Simulation summary

Within PBE, tetragonal TaVN2 [P4/mmm, no. 123] (at 2.5 GPa) is found to have a calculated band gap of 0.0 eV.
orthorhombic Hf3SnO8 [Cmmm, no. 65] was studied in CHGNet 0.3.0 (machine-learned potential), where its volume equals 11 Å³/atom.
Within PBE, tetragonal PbCd2F6 [I4/mmm, no. 139] (+3% biaxial strain in the (001) plane, other dimensions held) (remark: doubtful) is found to have an energy relative to the unstrained cell of 13.61 meV/atom.
When SiRu (phase not stated) is measured, the formation enthalpy is -84.098 kJ/mol. CsCl-type SiRu [Pm-3m] was studied in MACE-MPA-0 (machine-learned potential), where its energy of formation equals -0.6 eV/atom.
When Ge (Fd-3m) is measured, the Poisson's ratio is 0.28, the Knoop hardness is 7.65 GPa, the longitudinal speed of sound is 5.4 km/s and the transverse speed of sound is 3.26 km/s. When Ge (diamond structure, Fd-3m) is measured, the Debye temperature is 370 K (approximate value). hexagonal-diamond Ge was studied in LDA, where its elastic constant C44 equals 37.84 GPa, its Poisson's ratio (Hill average) equals 0.219, its Vickers hardness (empirical estimate) equals 7.155 GPa, its longitudinal speed of sound in a polycrystal equals 4.985 km/s, its transverse speed of sound in a polycrystal equals 2.991 km/s and its elastic Debye temperature equals 347.6 K.
Within PBEsol, tetragonal IrCoAl4 [P4/mmm, no. 123] is found to have a density of states within about 0.2 eV of the Fermi level of 0.383 states/eV per atom.
Sn2Ge2SSe3 [Pm] (at 4.5 GPa) was studied in r2SCAN+rVV10, where its longest distance from Sn to its first shell of neighbours equals 2.734 Å and its change in volume equals -10.46 %.
tetragonal ordered Hf0.5Zr0.5GeO4 [I-4, no. 82] (+1% uniaxial strain along [110]) was studied in PET-MAD-S 1.6 (machine-learned potential), where its volume equals 10 Å³/atom.
Within CHGNet 0.3.0 (machine-learned potential), trigonal Ba2TiNbS6 [P-3m1, no. 164] (-2.4% uniaxial strain along [1-100]) (remark: doubtful: this method may have relaxed the cell to another structure than the given one) is found to have an energy relative to the unstrained cell of -1.660 meV/atom and a uniaxial stress, positive in tension of -0.872 GPa.
trigonal TiMoSeS [P3m1, no. 156] (+0.75% uniaxial strain along [11-20]) was studied in PBEsol, where its density of states within about 0.2 eV of the Fermi level equals 0.703 states/eV per atom, its mean Fermi velocity equals 3.762 10⁵ m/s, its energy relative to the unstrained cell equals 0.434 meV/atom and its uniaxial stress, positive in tension equals 1.296 GPa.
Within PBEsol, Sr2HfPbO6 [P4/mmm] is found to have a lowest optical phonon at the zone centre (negative if imaginary) of -91.88 cm⁻¹.
tetragonal CuSiSb2 [P4/mmm, no. 123] was studied in PET-OMAD-S (machine-learned potential), where its volume equals 19 Å³/atom.
Within MACE-MPA-0 (machine-learned potential), tetragonal Ba2GeMoO6 [P4/mmm, no. 123] is found to have an elastic constant C44 of 82.46 GPa.
Within PET-OMat-S (machine-learned potential), tetragonal TiW3Co8 [P-4m2, no. 115] is found to have an energy of formation of -0.1 eV/atom.
Within PBE, trigonal YGa2N3 [P-3m1, no. 164] is found to have an elastic constant C33 of 367.0 GPa, an elastic constant C44 of 73.96 GPa, a Poisson's ratio (Hill average) of 0.318, a longitudinal speed of sound in a polycrystal of 6.462 km/s, a transverse speed of sound in a polycrystal of 3.337 km/s and an elastic Debye temperature of 493.7 K.
γ-Si3N4 [Fd-3m] was studied in PBE (remark: doubtful: it includes the strain energy of another functional's geometry), where its energy relative to the I-43d structure equals 41.45 meV/atom.
rhombohedral ordered In0.5Al0.5Sb [R3m, no. 160] was studied in PBE+D3, where its elastic Debye temperature equals 232.1 K.
Within LDA, Al2PAs [P3m1] (+2% biaxial strain in the (0001) plane) is found to have an energy relative to the unstrained cell of 9.164 meV/atom and a mean in-plane stress, positive in tension of 3.382 GPa.
Within PBE, orthorhombic ordered AlP0.25As0.75 [Pmm2, no. 25] is found to have a volume of 23 Å³/atom.
L12 Ni3Mn [Pm-3m] was studied in MACE-MPA-0 (machine-learned potential) (remark: without LO-TO splitting), where its top optical phonon equals 264 cm-1.
Within MACE-MPA-0 (machine-learned potential), monoclinic La2ScInO6 [P21/c, no. 14] is found to have a bulk modulus of 150 GPa.
monoclinic ordered Hf0.5Ti0.5N [C2/m, no. 12] was studied in PBE, where its volume equals 11 Å³/atom.
trigonal Eu3STe2 [P-3m1, no. 164] was studied in PBE, where its bulk modulus equals 38 GPa.
hexagonal NbC [P63/mmc, no. 194] was studied in r2SCAN, where its density of states within about 0.2 eV of the Fermi level equals 0.436 states/eV per atom and its mean Fermi velocity equals 4.477 10⁵ m/s.
Within PET-MAD-S 1.6 (machine-learned potential), an ultrathin sheet of GeSb2Te4 (-1% uniaxial strain along a shortest lattice vector) is found to have an energy relative to the unstrained cell of 0.472 meV/atom and a uniaxial stress, positive in tension of -0.683 N/m.
Within LDA, tetragonal CdSnS2 [P4mm, no. 99] is found to have a mean Fermi velocity of 3.907 10⁵ m/s.
tetragonal ordered InP0.5As0.5 [P-4m2, no. 115] (+0.75% biaxial strain in the (001) plane) was studied in GW (G0W0@PBE), where its calculated smallest direct gap equals 0.552 eV.
A sheet of GaN was studied in revPBE+D3(BJ), where its ionization energy equals 5.2 eV.
triclinic Hf2ZrSi3N8 [P1, no. 1] (-1% biaxial strain in the (010) plane) was studied in PBEsol, where its lattice constant a equals 5.665 Å, its lattice constant b equals 5.748 Å, its lattice constant c equals 5.693 Å, its density equals 6.716 g/cm³, its mean distance to the nearest neighbour equals 1.803 Å and its shortest distance from Zr to its first shell of neighbours equals 1.978 Å.
Within PBE, TaNbS8 [P422] is found to have a volume of 19 Å³/atom.
In experiments on SiO2 (quartz, P3121) at ambient pressure, the band gap is 9.0 eV (approximate). Within HSE06@PBE, quartz (SiO2) [P3221, no. 154] (at 5 GPa) is found to have a calculated band gap of 7.9 eV.
CsPbF3 [Amm2] was studied in mBJ, where its calculated smallest direct gap equals 4.397 eV.